Calculated properties

r2SCAN+D3(BJ) gives a sheet of InGa5Te6 (+1.2% biaxial strain in its plane) a theoretical smallest direct gap of 1.774 eV. PET-OMat-S (machine-learned potential) predicts that HfZrFeAl (space group F-43m, cubic) has an elastic constant C11 of 116.4 GPa, an elastic constant C12 of 121.5 GPa and an elastic constant C44 of -10.50 GPa. PBE predicts that Li2AuGe (space group F-43m, cubic) (+0.8% strain applied along the [001] axis) has a theoretical band gap of 0.0 eV. WC gives HfZrGe2O8 (space group I-4, tetragonal) (remark: doubtful) a hole mass (harmonic mean over directions) of 1.434 m_e. r2SCAN predicts that LuAlHfO5 (space group Amm2, orthorhombic) (at p = 6 GPa) has a theoretical smallest direct gap of 4.127 eV. rev-vdW-DF2 predicts that NbRhCoAg (space group Pmmm) (remark: doubtful: it includes the strain energy of another functional's geometry) has a formation energy of 0.0 eV/atom. PET-OMAD-S (machine-learned potential) predicts that AuAg9InSn (space group P4mm, tetragonal) (-2% strain applied along the [001] axis) has a volume of 17 Å³/atom. TPSS gives rock-salt yttrium monoantimonide (space group Fm-3m, cubic) a volume of 30 Å³/atom. Experiment gives it a volume of 29.28 Å³/atom (diffraction). PBE gives Hf6TaC7 (space group R-3m, rhombohedral) a formation energy of -1.0 eV/atom. PBE predicts that PtPd2IrSi4 (space group Pm) has a volume of 15 Å³/atom. LDA (VWN) predicts that B2 ruthenium monoaluminide has a density of states within about 0.2 eV of the Fermi level of 0.803 states/eV per atom, a mean Fermi velocity of 5.522 10⁵ m/s, a Drude plasma energy (mean over directions) of 7.696 eV and a resistivity times mean free path, ρλ (mean over directions) of 5.628 10⁻¹⁶ Ω m². HSE06@PBE predicts that WMoTe4 (space group P-3m1, trigonal) ((0001) plane strained biaxially by +1.6%) has a theoretical band gap of 1.0 eV. LDA predicts that ZrSn3S8 (space group R-3m) has a formation energy of -0.7 eV/atom. MACE-MPA-0 (machine-learned potential) predicts that TiW (space group Cmmm, orthorhombic) ((010) plane strained biaxially by +0.8%) has a volume of 16 Å³/atom. r2SCAN predicts that gamma-CuBr (space group F-43m) (+3% biaxial strain in the (001) plane, other dimensions held) has an energy relative to the unstrained cell of 11.85 meV/atom and a mean in-plane stress, positive in tension of 2.660 GPa. PBEsol gives Hf2Zr3N5 (space group C2/m, monoclinic) ((010) plane strained biaxially by +2.4%) a density of states within about 0.2 eV of the Fermi level of 0.323 states/eV per atom, an energy relative to the unstrained cell of 20.29 meV/atom and a mean in-plane stress, positive in tension of 11.49 GPa.